Computed values

crystal	space group	system	functional	remark	result	measured
Sc2Ge2Se5	#164	2D form, N = 2 layers	DFT-LDA	-	electron affinity χ 5.20 eV	-
PtSeTe	#164	-	GGA-PBE	-	volume per atom 23.4 Å³ per atom	-
Nb2CN	#12	(100) slab, thickness t = 13.4 Å	RPBE	-	near-Fermi-level density of states (DOS, window half-width ≈ 0.2 eV) 0.374 states/eV per atom	-
HfPdBi	#107	(110) slab, thickness t = 14.3 Å	r²SCAN+SOC	-	work function Φ 3.92 eV	-
Al3InAsSb3	#160	-	GGA-PBEsol	-	formation energy from the elements -0.15 eV atom⁻¹	-
half-Heusler NiMnSb	-	Au substitutional on Ni, 1 in every 8 substituted	GGA-PBE	-	near-Fermi-level density of states (DOS, window half-width ≈ 0.4 eV) 0.293 states/eV per atom; spin polarization near EF 60.44 %; net magnetic moment of the simulation cell (spin only) 32.99 μB; maximum local spin moment 3.792 μB	-
HfSnO4	#14	-	GGA-PBEsol	-	volume per atom 12.4 Å³ per atom	-
MgCd3HgTe5	#44	neutral Te vacancy (site 3 of 5), 30 atoms per supercell, pure elements as reference	PBE+D4	doubtful: it includes the strain energy of another functional's geometry	defect formation enthalpy ΔHf 3.01 eV	-
Nb3Au2	#139	-	PET-MAD-S 1.6 (machine-learned potential)	-	volume per atom 17.8 Å³ per atom	volume 17.34 Å³/atom (diffraction)
CdZnSn2O6	#146	In substitutional on Sn (site 1 of 2), 1 in every 8 substituted	AM05	doubtful	net magnetic moment of the simulation cell (spin only) 0.001 μB; maximum local spin moment 0.000 μB	-
Ge4SeS3	-	2D form	GGA-PBE	-	maximum phonon frequency at Γ (simulation cell) 321.0 cm⁻¹; mixing energy relative to isostructural GeSe and GeS sheets 4.708 meV/atom	-
GaHg	P213	-	GGA-PBEsol	-	calculated VBM–CBM gap 0.00 eV	-
CoAgIr	#44	-	GGA-PBEsol	-	net magnetic moment μ 0.70 μB per atom	-
CaLi2	-	(10-10) film, about 11 Å thick	r²SCAN+SOC	-	work function Φ 2.81 eV	-
monoclinic indium germanate	-	(110) slab, thickness t = 5.2 Å	PBE0@PBE	-	ionization energy 9.23 eV	-
tantalum (Ta)	#229	(111) slab, thickness t = 10.4 Å	EAM (force field)	-	E_surf 2.53 J/m^2	Ta (Im-3m): mean surface energy 2.5 J/m² (at the melting point)